Task: estimate the HSE06+D3 result for trigonal Mg₂Ga₂Se₅ (space group P3̄m1).
Answer: volume 22.3 A^3/atom

Task: estimate the r2SCAN result for rock-salt TiB.
Answer: volume 11.6 A^3/atom
In experiments on TiB (Pnma), the volume is 10.67 Å³/atom (diffraction).

Task: estimate the r2SCAN+rVV10 result for tetragonal CuCd₂AlTe₄ (space group I4̄2m).
Answer: volume 30.6 A^3/atom

Task: estimate the r2SCAN result for rhombohedral Ta₂W₅ (space group R3̄m).
Answer: volume 16.4 A^3/atom

Task: estimate the r2SCAN result for GdPdIn (space group P-62m).
Answer: volume 22.2 A^3/atom

Task: estimate the r2SCAN result for monoclinic NbAs₂ (space group C2/m).
Answer: volume 18.2 A^3/atom
Experimentally, it has a volume of 18.01 Å³/atom (295 K, diffraction).

Q: What does r2SCAN give for tetragonal BaNi₂As₂?
A: The volume is 20.1 A^3/atom.

Task: estimate the r2SCAN result for triclinic Ag₂CdSiSeS₃ (space group P1).
Answer: volume 23.1 A^3/atom

Task: estimate the r2SCAN result for trigonal MoGaGe (space group P3₂12).
Answer: volume 15.0 A^3/atom

Q: What does r2SCAN give for tetragonal Fe₃Co₅ (space group P4/mmm)?
A: The volume is 11.3 A^3/atom.

Q: What does r2SCAN give for triclinic Mn₅Ge (space group P1̄)?
A: The volume is 14.4 A^3/atom.

Q: What does r2SCAN give for cubic Na₂O (space group Fm3̄m) (no spin)?
A: The volume is 13.8 A^3/atom.
Experiment gives Na2O (Fm-3m) a volume of 14.25 Å³/atom (diffraction).

Q: What does r2SCAN give for ZrMnGe2 (space group P1) (no spin)?
A: The volume is 15.5 A^3/atom.

Task: estimate the r2SCAN result for orthorhombic La₂Ni₂Au (space group Cmmm).
Answer: volume 21.4 A^3/atom

Task: estimate the r2SCAN result for MnIn8Ga7Al16O48 (space group C2).
Answer: volume 11.6 A^3/atom

Task: estimate the HSE06 result for trigonal Sc₂TeO₆ (space group P321).
Answer: volume 11.8 A^3/atom

Task: estimate the r2SCAN+U result for monoclinic Co₃In₂O₈ (space group C2/m).
Answer: volume 10.4 A^3/atom

Q: What does r2SCAN give for CsCl-type YTl (space group Pm-3m) (no spin)?
A: The volume is 27.0 A^3/atom.
In the lab, YTl (Pm-3m) shows a volume of 26.39 Å³/atom (diffraction).

Task: estimate the r2SCAN result for tetragonal ScCoAsO (space group P4/nmm).
Answer: volume 13.7 A^3/atom

Q: What does r2SCAN give for In2SbAs (space group P-4m2)?
A: The volume is 31.8 A^3/atom.

Q: What does r2SCAN give for normal spinel MgIn₂O₄?
A: The volume is 12.8 A^3/atom.

Q: What does HSEsol give for tetragonal CuHg₂GaSe₄ (space group I4̄2m)?
A: The volume is 24.7 A^3/atom.

Task: estimate the r2SCAN+rVV10 result for Sr2Eu2In2N (space group I41/amd).
Answer: volume 27.9 A^3/atom

Q: What does r2SCAN give for trigonal W₅SiB₁₈ (space group P3m1)?
A: The volume is 9.1 A^3/atom.